DFT results

* BiVN2F2 (010) (space group Cmmm), 15.1 Å thin film: PBE N(E) within ~0.2 eV of EF 0.554 states/eV per atom, electron spin polarization in an energy window around EF 44.55 %, largest atomic spin magnetic moment 0.795 μ_B
* MgO: r2SCAN lattice constant a 4.204 Å; vs expt.: a = 4.2 Å (rock salt, powder XRD)
* ordered GaSb0.5As0.5 (space group Pmm2), Ga_i^0, 24-atom supercell, elemental reference states: PBEsol (remark: doubtful: it includes the strain energy of another functional's geometry) E_f 1.2 eV
* alpha-Fe (111), 4.9 Å thin film: PBE mean nearest-neighbour (NN) spacing 2.409 Å, height difference between the highest and lowest nuclei in the film 3.871 Å, shortest interatomic distance d_min 2.376 Å
* Cd3SSe2 (100) (space group Imm2), 8.6 Å thin film: r2SCAN VBM depth below vacuum 6.1 eV
* B2 NiAl (110), 6.1 Å thin film: EAM (force field) specific surface energy 1.3 J/m²
* Sr2LaRuO6 (space group R-3), Hf_La, substituted fraction x = 1/4: PBEsol (remark: not the ground state) largest atomic spin magnetic moment 1.463 μ_B
* TiPd2Te4Se2 (space group P3m1), two-dimensional (2D) nanosheet, 1L nanosheet: PBE+D3(BJ) E_f -0.4 eV per atom
* ordered YSc2Al0.5In0.5N4 (space group P-1): MACE-MPA-0 (machine-learned potential) modulus of rigidity (Hill average) 117.3 GPa, VRH Young's modulus 288.1 GPa, frequency of the highest optical mode at Γ in the computed cell 615.2 cm^-1, mixing energy relative to YSc2InN4 and YSc2AlN4 in the C2/m structure 7.126 meV/atom, isotropic Poisson ratio (VRH) 0.228, polycrystalline longitudinal sound velocity 7.984 km/s
* ordered Mg0.25Zn0.75O (010) (space group Amm2), 11.9 Å thin film: PBE (remark: doubtful: the gap is so narrow that the bands may be crossed or inverted) calculated E_gap 0.1 eV; vs expt.: Mg0.25Zn0.75O (alloy, P63mc): band gap 3.83 eV (film, optical absorption)
* HfTa2O6 (space group P-3m1): RPBE N(E) within ~0.2 eV of EF 0.323 states/eV per atom
* 1T-PtSe2, two-dimensional (2D) nanosheet, 2L: vdW-DF-C09 cleavage energy 0.5 J/m²
* ordered CaSn0.5Ge0.5 (010) (space group Amm2), 7.0 Å thin film: PBEsol WF 3.4 eV
* InGa5As2PSb3 (space group Cm): WC mixing energy relative to InGa5As3Sb3 and InGa5P3Sb3 in the Cm structure 3.069 meV/atom
* trigonal Ti2C (11-20) (space group R-3m), 7.7 Å thin film: PW91 (remark: doubtful: it includes the strain energy of another functional's geometry) specific surface energy 2.9 J/m²
* PtNi4 (space group C2/m): EAM (force field) (remark: without LO-TO splitting) highest Γ-point phonon frequency 297 cm^-1